DFT results

YAlSe3 (Pm) | r2SCAN+rVV10 | bulk elastic modulus: 33 GPa
Ca2V3O8 (C2/m) | r2SCAN+U | bulk elastic modulus: 132 GPa
sinoite (Si2ON2) | r²SCAN | bulk elastic modulus: 136 GPa
RbSrBr3 (Cmcm) | r2SCAN+rVV10 | bulk elastic modulus: 20 GPa
Zr4Co2In5 (P2/m) | r²SCAN | bulk elastic modulus: 100 GPa
Ru3Pt (P-6m2) | r²SCAN | bulk elastic modulus: 315 GPa
Nd3CoGe2 (Pnma) | r²SCAN | bulk elastic modulus: 64 GPa
FeBeB (Pnma) | r²SCAN | bulk elastic modulus: 224 GPa
alpha-Ge | r²SCAN | bulk elastic modulus: 71 GPa [lab value: bulk modulus = 77 GPa (diamond cubic)]
NiAs-type ScTe (P63/mmc) | r²SCAN | bulk elastic modulus: 67 GPa
Li2PtH6 (Fm-3m) | r²SCAN | bulk elastic modulus: 33 GPa
DyP (Fm-3m) | r²SCAN | bulk elastic modulus: 92 GPa